Q: What does r2SCAN+U give for Sr$_{2}$CuFeO$_{6}$ (Fm-3m)?
A: The volume is 11.3 Å³/atom.

Task: estimate the HSE result for chalcopyrite CuAlS2 (I-42d).
Answer: volume 18.7 Å³/atom
Measurements on CuAlS2 (I-42d) find a volume of 18.57 Å³/atom (diffraction).

Q: What does r2SCAN+rVV10 give for NaNbTe2 (P63/mmc)?
A: The volume is 25.1 Å³/atom.

Q: What does r²SCAN give for LiSi$_{5}$BO$_{12}$ (P1)?
A: The volume is 19.4 Å³/atom.

Task: estimate the r²SCAN result for SmMgNi$_{4}$ (F-43m).
Answer: volume 14.2 Å³/atom

Q: What does LDA give for WIr$_{2}$ (P2$_{1}$/m)?
A: The volume is 14.2 Å³/atom.

Q: What does r²SCAN give for LaPdGa$_{2}$ (Cmcm)?
A: The volume is 20.3 Å³/atom.

Q: What does r2SCAN+U give for CuCr$_{2}$O$_{7}$ (C2)?
A: The volume is 13.4 Å³/atom.

Q: What does r²SCAN give for Pt5SnP (P4/mmm)?
A: The volume is 15.9 Å³/atom.

Q: What does HSE give for InAlO2 (I-42d)?
A: The volume is 15.0 Å³/atom.

Q: What does r2SCAN+rVV10 give for MnClF (Pmmn)?
A: The volume is 18.6 Å³/atom.

Q: What does r²SCAN give for SrLa3Ga4Al2 (Pmmn)?
A: The volume is 26.6 Å³/atom.

Task: estimate the r²SCAN result for Sc$_{2}$ZrTi$_{2}$N$_{5}$ (C2/m).
Answer: volume 10.7 Å³/atom

Task: estimate the r²SCAN result for Ni4Al3Si5 (P-43m).
Answer: volume 13.5 Å³/atom

Task: estimate the r²SCAN result for Na$_{4}$(O$_{2}$)(OH)$_{2}$ (Cm).
Answer: volume 11.2 Å³/atom

Task: estimate the r²SCAN result for vacancy-ordered double perovskite K$_{2}$SnBr$_{6}$ (Fm-3m).
Answer: volume 33.4 Å³/atom

Task: estimate the GGA-PBE result for ZrHgCd2 (Cmcm).
Answer: volume 21.4 Å³/atom

Q: What does r2SCAN+rVV10 give for ScPdAs (P6$_{3}$mc)?
A: The volume is 17.5 Å³/atom.

Q: What does r²SCAN give for ScMnAs (P-62m)?
A: The volume is 16.8 Å³/atom.

Task: estimate the HSE06+D3 result for Pb$_{2}$HfO$_{6}$ (Pbcn).
Answer: volume 12.8 Å³/atom

Q: What does r2SCAN+rVV10 give for LiBiO$_{2}$ (C2/c)?
A: The volume is 14.7 Å³/atom.
When LiBiO2 (Ibam) is measured, the volume is 14.51 Å³/atom (diffraction).

Task: estimate the r²SCAN result for Pd$_{4}$P (Cmmm).
Answer: volume 15.0 Å³/atom

Q: What does rev-vdW-DF2 give for LiScO$_{2}$ (I4$_{1}$/amd)?
A: The volume is 10.1 Å³/atom.

Task: estimate the r2SCAN+rVV10 result for KAlTe2 (I4/mcm).
Answer: volume 31.8 Å³/atom